1. Cs$_{3}$TaNb$_{2}$O$_{9}$ in P4mm, no. 99: MACE-MPA-0+D3(BJ) (machine-learned potential) (remark: without LO-TO splitting) highest zone-center phonon frequency 835 cm⁻¹
2. NbTi$_{3}$O$_{8}$ in Pmm2, no. 25, +4.5% biaxial strain in the (100) plane: DFT-r2SCAN longest distance from O to its first shell of neighbours 2.144 Å, strain normal to the (100) plane -3.250 %
3. ordered W$_{0.25}$Mo$_{0.75}$S$_{1.5}$Se$_{0.5}$ in P-6m2, no. 187: PET-OMat-S+D3(BJ) (machine-learned potential) shear modulus (Hill average) 37.61 GPa, Young's modulus (Hill average) 93.25 GPa, elastic constant C11 208.6 GPa, elastic constant C12 53.06 GPa, elastic constant C13 14.09 GPa, elastic constant C33 62.08 GPa
4. Si$_{4}$Ge$_{2}$As$_{3}$P$_{3}$, two-dimensional (2D) nanosheet: DFT-PBE formation energy -0.08 eV per atom
5. Be$_{2}$ZnCl$_{6}$ in C222, no. 21: DFT-r2SCAN formation energy -1.42 eV per atom
6. cubic MgPb$_{2}$TeO$_{6}$: DFT-PBE (remark: without LO-TO splitting) highest zone-center phonon frequency 728 cm⁻¹ [measured: highest zone-centre phonon = 761 cm⁻¹ (powder, Raman)]
7. InGaAl2O6 in R3, +3% uniaxial strain along [1-100]: DFT-PBE theoretical smallest direct gap 2.960 eV
8. FeRe$_{2}$CSn in P4/mmm, no. 123: DFT-PBE (remark: not the ground state) volume 13.5 Å³ per atom
9. Sn$_{2}$Si$_{4}$CGe$_{5}$ in P3m1, no. 156: DFT-r2SCAN density of states within about 0.4 eV of the Fermi level 0.103 states/eV per atom
10. Al$_{3}$PAs$_{2}$ in Imm2, no. 44: DFT (LDA) formation energy -0.51 eV per atom
11. TiPdZn2 in P4/mmm: DFT-PBEsol theoretical band gap 0.00 eV
12. ordered SrZr$_{0.5}$Ti$_{0.5}$O$_{3}$ in Amm2, no. 38, at 6 GPa: DFT-PBEsol longest distance from Zr to its first shell of neighbours 2.063 Å, change in volume -3.769 %